Computed values

Nb2Mo3 in R-3m, at 6 GPa
functional: DFT-r2SCAN
a: 4.490 Å
lattice constant c: 13.83 Å
ρ: 9.773 g/cm^3
mean nearest-neighbour (NN) spacing: 2.726 Å
minimum first-shell coordination distance d_min of Mo: 2.715 Å
d_max from Mo to its first coordination shell: 2.785 Å

O₁₂PY₆ in #148
functional: DFT (LDA)
mean density of states in a window of roughly ±0.4 eV centred on EF: 0.582 states/eV per atom

ordered AlP₀.₅As₀.₅ in #115
functional: mBJ
theoretical band gap: 2.02 eV

CdY2Ag in P4/mmm, on the lattice of MgY2Ag
functional: r2SCAN+SOC
theoretical band gap: 0.00 eV

CsKP₂Zn₂ in #164
functional: vdW-DF
me*: 0.11 m0

magnesium telluride in #136, external pressure of 2 GPa
functional: DFT-PBEsol
theoretical minimum direct band gap: 2.485 eV
lab value: MgTe (F-43m) at ambient pressure: band gap = 3.5 eV (quoted in the Experimental column of Table 1)

Bi2Se3 in P21/m, -4.5% biaxial strain in the (100) plane
functional: AM05
remark: doubtful
average high-frequency dielectric constant: 14.71
long-wavelength index of refraction (isotropic average): 3.835
lab value: unstrained Bi2Se3 (R-3m): electronic permittivity = 29 (in the basal plane, 298 K, free-carrier (Drude) part separated, infrared reflectance oscillator fit)

Al₄Co₄TaTi in #65
functional: HISS
mean density of states in a window of roughly ±0.4 eV centred on EF: 0.271 states/eV per atom
spin polarization near the Fermi level: -1.02 %
largest atomic spin magnetic moment: 1.849 Bohr magnetons